With DFT (PBE), we obtain for ZnIn2SnO6 (space group P-6m2) (under an applied pressure of 3 GPa) an atomic volume of 12.9 A^3/atom.
With hybrid DFT (HSE06), we obtain for YLuSi2O7 (space group C2) (at 6 GPa) a calculated band gap of 6.72 eV.
With MACE-MPA-0 (machine-learned potential), we obtain for KBiZr2O6 (space group C2/m) (+1.5% biaxial (010) strain at constant perpendicular cell length) a strain energy per atom of 5.643 meV/atom and an average in-plane stress (tensile positive) of 3.088 GPa.
With GW (G0W0@PBE), we obtain for moschelite (mercurous iodide) a calculated E_g (direct) of 2.704 eV.
With PET-OMat-S (machine-learned potential), we obtain for PtCdC2 (space group P4/nmm) (at 15 GPa) (remark: doubtful: it relaxed to a cell whose proportions differ from the given one's by over 8%) an atomic volume of 12.6 A^3/atom.
With optB88-vdW, we obtain for Co3Fe (space group Pm-3m) a net magnetic moment μ of 1.82 μB per atom.
Calculations on Ge3HfO8 (space group Immm) (-1.5% uniaxial strain along [010]) with DFT (PBE) yield a CBM effective mass of 0.24 m₀.
As measured, BaO2 (I4/mmm) at ambient pressure has a volume of 16.52 Å³/atom (diffraction). With DFT (r2SCAN), we obtain for barium peroxide (space group Pnma) (under an applied pressure of 1.5 GPa) an atomic volume of 16.3 A^3/atom.
Calculations on barium titanium selenide (space group Amm2) with TPSS (remark: doubtful) yield a DOS near E_F (about ±0.2 eV) of 0.068 states/eV per atom.
When ScN (Fm-3m) is measured, the highest zone-centre phonon is 340.7 cm⁻¹ (film, spectroscopic ellipsometry). Calculations on rock-salt scandium nitride (+4.5% biaxial (001) strain at constant perpendicular cell length) with SevenNet-0 (machine-learned potential) (remark: without LO-TO splitting) yield a highest Γ-point phonon frequency of 215 1/cm.
Calculations on YScTa2O8 (space group P2) with DFT (PBE) (remark: doubtful) yield a CBM effective mass of 1.85 m₀.
With SCAN, we obtain for MgAs2O6 (space group P4_2/mnm) a direction-averaged hole mass m_h (harmonic mean) of 1.577 m₀.